{"compound": "CSi3", "space_group": "R3m, #160", "method": "PBE", "cell volume per atom [Å^3/atom]": 14.8}
{"compound": "Zr2SnSiO8", "space_group": "Pmmm, #47", "method": "r²SCAN", "m_h* (harmonic average over directions) [m_0]": 2.320}
{"compound": "InBNP", "space_group": "P3m1, #156", "system": "at a pressure of 12 GPa", "method": "PBE", "cell volume per atom [Å^3/atom]": 13.0}
{"compound": "8H-zinc sulfide", "space_group": "P63mc, #186", "method": "HSE06@PBE", "calculated electronic band gap [eV]": 3.43, "experiment": "band gap = 3.83 eV (8H)"}
{"compound": "InTe (indium monotelluride)", "space_group": "P63/mmc, #194", "system": "(0001)-plane biaxial strain: -3.6%", "method": "PBE+D3", "lowest optical phonon frequency at Γ (imaginary shown as negative) [cm^-1]": 14.29}
{"compound": "YGa4N5 (yttrium gallium nitride)", "space_group": "C2/m, #12", "method": "PBEsol", "lowest optical phonon frequency at Γ (imaginary shown as negative) [cm^-1]": -115.9, "orientationally averaged electronic relative permittivity ε_r,∞": 9.238, "static refractive index n(0) averaged over directions": 3.039}
{"compound": "BiNbSe4", "space_group": "P-6m2", "system": "-3.6% biaxial strain in the (0001) plane, other dimensions held", "method": "PBE+D3(BJ)", "average nearest-neighbor distance ⟨d_NN⟩ [Å]": 2.739, "minimum distance from Se to its nearest neighbors [Å]": 2.594, "longest Se bond length in the first coordination shell [Å]": 2.885}
{"compound": "KAsO2 (potassium arsenite)", "space_group": "R-3m, #166", "method": "PBEsol", "effective mass of electrons [m_0]": 0.35}
{"compound": "La2TiCoO6 (lanthanum titanium cobalt oxide)", "space_group": "Fm-3m, #225", "method": "r²SCAN", "magnetic moment [μB/atom]": 0.30}
{"compound": "WMo3S6Se2", "space_group": "Cm, #8", "system": "(100)-plane biaxial strain: +1.5%", "method": "GFN1-xTB (tight binding)", "remark": "doubtful: it relaxed to a cell whose proportions differ from the given one's by over 8%", "effective mass of electrons [m_0]": 0.84}
{"compound": "SrCo2Ge2 (strontium cobalt germanide)", "space_group": "I4/mmm, #139", "method": "PBEsol", "density [g/cc]": 6.858, "average nearest-neighbor distance ⟨d_NN⟩ [Å]": 2.493, "unit-cell edge length a [Å]": 3.983, "c lattice constant [Å]": 10.71, "mean Co-site bond distance (CN = 4) [Å]": 2.321, "experiment": "a = 4.08, c = 10.65 Å"}
{"compound": "TiV2NbO8 (titanium vanadium niobium oxide)", "space_group": "Pm, #6", "method": "rVV10+U", "magnetic moment [μB/atom]": 0.24}
{"compound": "TiSn3S4Te4", "space_group": "C2/m", "method": "MACE-MPA-0 (machine-learned potential)", "bulk modulus [GPa]": 26}
{"compound": "VPtSi", "space_group": "F-43m", "method": "PBEsol", "magnetic moment [μB/atom]": 0.33}
{"compound": "CdIn2Se2Te2", "space_group": "C2, #5", "system": "uniaxial strain ε = +3% along [100]", "method": "PBE", "unit-cell edge length a [Å]": 8.913, "unit-cell parameter b [Å]": 11.90, "c lattice constant [Å]": 6.289, "density [g/cc]": 5.258, "average nearest-neighbor distance ⟨d_NN⟩ [Å]": 2.715, "minimum distance from Te to its nearest neighbors [Å]": 2.826}
{"compound": "intermetallic BeMnFeNi", "space_group": "P1, #1", "method": "PBE", "formation energy from the elements [eV/atom]": -0.01}